* tetragonal CdAuCuO (#129): r²SCAN density ρ 11.62 g cm⁻³, E_hull (compound itself excluded from the hull) 20 meV per atom, atomization energy per atom 3.44 eV atom⁻¹, DOS at the Fermi level 0.15 per eV per atom
* L12 IrMn3: r²SCAN density ρ 10.66 g cm⁻³, E_hull (compound itself excluded from the hull) -57 meV per atom, atomization energy per atom 4.57 eV atom⁻¹, DOS at the Fermi level 0.37 per eV per atom [experiment: density = 11070 kg/m³ (L12 (AuCu3 type))]
* orthorhombic CuGeO3: r2SCAN+U V/N 12.1 Å^3/atom [experiment: volume = 11.98 Å³/atom (diffraction)]
* monoclinic Ti2Mg2Se5 (#11): r2SCAN+rVV10 (remark: the magnetic order is undecided) maximum magnetic moment on an individual atom 0.92 μB, net magnetization 0.12 T, modulus of the electron spin polarization P(E_F) 100 %, min(E_non-FM) − E_FM 1 meV per magnetic atom
* triclinic Cu4CaO6 (#2): r2SCAN+U+rVV10 rigidity modulus 29 GPa, elastic modulus 77 GPa
* YMoB4 (Pbam): r2SCAN+rVV10 V/N 10.5 Å^3/atom [experiment: volume = 10.51 Å³/atom (diffraction)]
* orthorhombic Ga2Ni2O5 (#17): r2SCAN+U (remark: the magnetic order is undecided) maximum magnetic moment on an individual atom 1.70 μB, net magnetization 0.07 T, min(E_non-FM) − E_FM -43 meV per magnetic atom
* rhombohedral Mn3Mo4Ti (#166), double counting: fixed, kelvin: 600: PBEsol+DMFT at 600 K with a fixed double counting, paramagnetic DMFT bandgap E_g in the PM phase 0.0 eV, effective mass enhancement from dynamical mean-field theory 1.50, DMFT-calculated electronic heat capacity coefficient per f.u. 23.1 mJ/(mol K²), maximum single-axis long-lived local moment of the paramagnetic phase from DMFT 0.70 μB, max. local √⟨m_z²⟩ (DMFT) 2.12 μB